{"formula": "GeClBr", "sg": "C2/m", "xc": "HSE06 hybrid DFT", "computed smallest direct gap [eV]": 3.385}
{"formula": "KAgZrF6", "sg": "P312", "xc": "HSE06 hybrid DFT", "electron effective mass [electron masses]": 0.73}
{"formula": "BeZn3S4", "sg": "P-4m2", "xc": "PET-OMAD-S (machine-learned potential)", "remark": "without LO-TO splitting", "highest zone-center phonon [cm⁻¹]": 563}
{"formula": "Pt8Pd2ZnHg", "sg": "I4/mmm", "case": "on the lattice of Pt8Ni2ZnHg", "xc": "r2SCAN meta-GGA", "lowest optical phonon at the zone centre (negative if imaginary) [cm⁻¹]": 52.39}
{"formula": "PtGe", "sg": "P4/nmm", "xc": "r2SCAN+rVV10", "volume [Å³ per atom]": 15.9, "measured": "PtGe (Pnma): volume = 16.08 Å³/atom (diffraction)"}
{"formula": "V4GaGe", "sg": "P4/mmm", "xc": "DFT (PBEsol)", "elastic constant C33 [GPa]": 308.7, "elastic constant C44 [GPa]": 110.2, "Drude plasma energy (mean over directions) [eV]": 3.093, "Drude plasma energy (in the basal plane) [eV]": 3.461, "Drude plasma energy (along c) [eV]": 2.176, "resistivity times mean free path, ρλ (mean over directions) [10⁻¹⁶ Ω m²]": 14.52}
{"formula": "Zr2Cr3Ir", "sg": "R-3m", "xc": "DFT (PBEsol)", "formation energy [eV per atom]": -0.30}
{"formula": "Mo3Ta2NbC6", "sg": "P-3m1", "xc": "r2SCAN meta-GGA", "density of states within about 0.4 eV of the Fermi level [states/eV per atom]": 0.447}
{"formula": "Sb4Te4SeS", "sg": "P2/m", "xc": "r2SCAN+D3(BJ)", "remark": "doubtful: the gap is so narrow that the bands may be inverted", "electron effective mass [electron masses]": 0.09}
{"formula": "CdZn3S3Te", "sg": "Cm", "xc": "Stillinger-Weber (force field)", "bulk modulus [GPa]": 81}
{"formula": "ZrB", "sg": "Cmcm", "xc": "DFT-LDA", "formation energy [eV per atom]": -0.73}
{"formula": "MoRh5", "sg": "P-62m", "case": "on the lattice of MoPd5", "xc": "AM05", "density of states within about 0.2 eV of the Fermi level [states/eV per atom]": 1.242}
{"formula": "FeNi5Ga2", "sg": "I4/mmm", "xc": "PET-OMat-S (machine-learned potential)", "elastic Debye temperature [K]": 407.0}
{"formula": "TiMoRuPt", "sg": "Ama2", "xc": "r2SCAN+SOC", "density of states within about 0.2 eV of the Fermi level [states/eV per atom]": 0.881}
{"formula": "Cs2TeN2", "sg": "R-3m", "xc": "HSE06 hybrid DFT", "lowest optical phonon at the zone centre (negative if imaginary) [cm⁻¹]": 51.65}
{"formula": "scheelite LuNbO4", "sg": "I4_1/a", "xc": "WC", "hole mass (harmonic mean over directions) [m_e]": 1.811}
{"formula": "La2AuAl7", "sg": "P4mm", "xc": "DFT (PBEsol)", "lowest optical phonon at the zone centre (negative if imaginary) [cm⁻¹]": 60.62, "resistivity from phonons at 300 K (in the basal plane) [μΩ cm]": 35.73, "resistivity from phonons at 300 K (along c) [μΩ cm]": 52.87, "electron-phonon coupling constant λ": 0.235, "electrons' mean free path at 300 K [nm]": 9.186}
{"formula": "V2MoO8", "sg": "Cmm2", "case": "-1% uniaxial strain along [001]", "xc": "CHGNet 0.3.0 (machine-learned potential)", "energy relative to the unstrained cell [meV/atom]": 0.241, "uniaxial stress, positive in tension [GPa]": -0.534}
{"formula": "ZnIn4As4Se", "sg": "R3m", "xc": "PET-MAD-S 1.6 (machine-learned potential)", "bulk modulus [GPa]": 55}
{"formula": "Al4AsS3", "sg": "I4/mmm", "case": "+3.6% uniaxial strain along [001], other dimensions held", "xc": "HSE06 hybrid DFT", "remark": "without LO-TO splitting", "highest zone-center phonon [cm⁻¹]": 291}
{"formula": "TiRh2Ge2", "sg": "I4/mmm", "case": "+3% biaxial strain in the (001) plane", "xc": "DFT (PBEsol)", "remark": "without LO-TO splitting", "highest zone-center phonon [cm⁻¹]": 338}
{"formula": "SnPbSi6", "sg": "P-42m", "xc": "PET-OMAD-S (machine-learned potential)", "remark": "without LO-TO splitting", "highest zone-center phonon [cm⁻¹]": 446}
{"formula": "Cu2IrAg", "sg": "P4/mmm", "xc": "optB88-vdW", "density of states within about 0.2 eV of the Fermi level [states/eV per atom]": 0.581}
{"formula": "Sc2InAlN4", "sg": "Pm", "case": "+1% uniaxial strain along [010]", "xc": "r2SCAN meta-GGA", "longest distance from N to its first shell of neighbours [Å]": 2.209, "mean transverse strain [%]": -0.425}
{"formula": "Ti2LiSn", "sg": "Cmmm", "xc": "r2SCAN meta-GGA", "density of states within about 0.4 eV of the Fermi level [states/eV per atom]": 1.001, "highest zone-centre vibration of the computed cell [cm⁻¹]": 413.3}
{"formula": "MnAlTe", "sg": "F-43m", "case": "on the lattice of MnRhTe", "xc": "r2SCAN meta-GGA", "remark": "without LO-TO splitting", "highest zone-center phonon [cm⁻¹]": 256}
{"formula": "Cs2BrClF4", "sg": "P2/m", "xc": "PET-MAD-S 1.6 (machine-learned potential)", "formation energy [eV per atom]": -1.90}
{"formula": "Sr2YAuO6", "sg": "Fm-3m", "xc": "HSE06 hybrid DFT", "remark": "doubtful", "hole mass (harmonic mean over directions) [m_e]": 1.361}
{"formula": "GaAl2N3", "sg": "I4/mmm", "case": "-0.8% biaxial strain in the (001) plane", "xc": "DFT (PBEsol)", "computed smallest direct gap [eV]": 3.589, "measured": "GaAl2N3 (alloy, P63mc): band gap = 4.87 eV (film, optical transmittance and reflectance)"}
{"formula": "KHBrI", "sg": "P1", "xc": "DFT-LDA", "volume [Å³ per atom]": 33.6}
{"formula": "MgTlBiCl6", "sg": "P312", "case": "-2.4% biaxial strain in the (11-20) plane", "xc": "RS-DDH", "computed smallest direct gap [eV]": 5.426}
{"formula": "SrC2", "sg": "P4_2/mnm", "xc": "r2SCAN+rVV10", "remark": "without LO-TO splitting", "highest zone-center phonon [cm⁻¹]": 1935, "measured": "SrC2 (I4/mmm): highest zone-centre phonon = 1850 cm⁻¹ (powder)"}